Crystal & Symmetry & Case & measured & Theory & Remark & Result \\
\hline
C₆H₁₁Cl₃O₂ & P2₁/c, no. 14 & at a pressure of 4 GPa & C6H11Cl3O2 (P21/c) at ambient pressure: volume 11.32 Å³/atom (223 K, diffraction) & DFT (LDA) & - & cell volume per atom 8.0 Å³ per atom \\
AlIn2GaN4 & I-4 & - & - & DFT-r2SCAN & - & lattice parameter a 4.743 angstrom; lattice parameter c 9.278 angstrom; mass density 6.084 g/cm3; average nearest-neighbor distance ⟨dNN⟩ 1.971 angstrom \\
MnIrO₄ & P2₁, no. 4 & - & - & r2SCAN+D3(BJ) & doubtful & lowest zone-centre optic mode frequency (negative when imaginary) 29.85 1/cm \\
ordered Cd₀.₇₅Zn₀.₂₅S & R3̄m, no. 166 & - & - & DFT-r2SCAN & - & calculated minimum direct band gap 0.614 eV \\
thortveitite (Sc2Si2O7) & C2/m & at 10 GPa & - & GW (G0W0 from HSE06) & - & calculated minimum direct band gap 8.163 eV; median of the optical transition energies 14.23 eV \\
GaAl₃BSb₅ & R3m, no. 160 & - & - & PET-MAD-S 1.6 (machine-learned potential) & - & single-crystal elastic constant C44 29.84 GPa; VRH Poisson's ratio 0.254; calculated Vickers hardness (empirical relation) 4.914 GPa; longitudinal sound velocity vl (polycrystalline) 4.572 km/s; polycrystalline shear wave velocity 2.626 km/s; Debye temperature from elastic wave velocities 289.1 K \\
CSe2 & Cmce & at 3 GPa & - & r2SCAN+D3(BJ) & - & lattice parameter a 5.976 angstrom; lattice constant b 5.412 angstrom; mass density 4.040 g/cm3; average nearest-neighbor distance ⟨dNN⟩ 1.690 angstrom; first-shell ⟨d⟩ at the Se site 1.690 angstrom \\
Mg₂RuH₆ & Fm3̄m, no. 225 & +1% [111] uniaxial strain & - & DFT-PBEsol & - & cell volume per atom 7.9 Å³ per atom \\
TiPt2Al5 & I4/mmm & -1.2% uniaxial strain along [100] & - & EAM (force field) & - & cell volume per atom 15.9 Å³ per atom \\
MoCu₄ & I4/m, no. 87 & - & - & DFT-r2SCAN & - & formation enthalpy 0.33 eV/atom \\
RhAl₂ & Fm3̄m, no. 225 & - & - & DFT-r2SCAN & - & electronic density of states near the Fermi level (within about 0.2 eV) 0.453 states/eV per atom; Fermi-surface average of vF 8.431 10⁵ m/s; isotropic shear modulus μ (Hill approximation) 40.54 GPa; isotropic Young's modulus in the Voigt–Reuss–Hill (VRH) scheme 110.6 GPa; single-crystal elastic constant C11 185.9 GPa; single-crystal elastic constant C12 110.6 GPa \\
In2Fe2STe3 & P3m1 & - & - & vdW-DF-cx & - & electronic density of states near the Fermi level (within about 0.2 eV) 0.520 states/eV per atom; spin polarisation near the Fermi level 6.54 %; largest local spin magnetic moment μ_spin 2.479 μB \\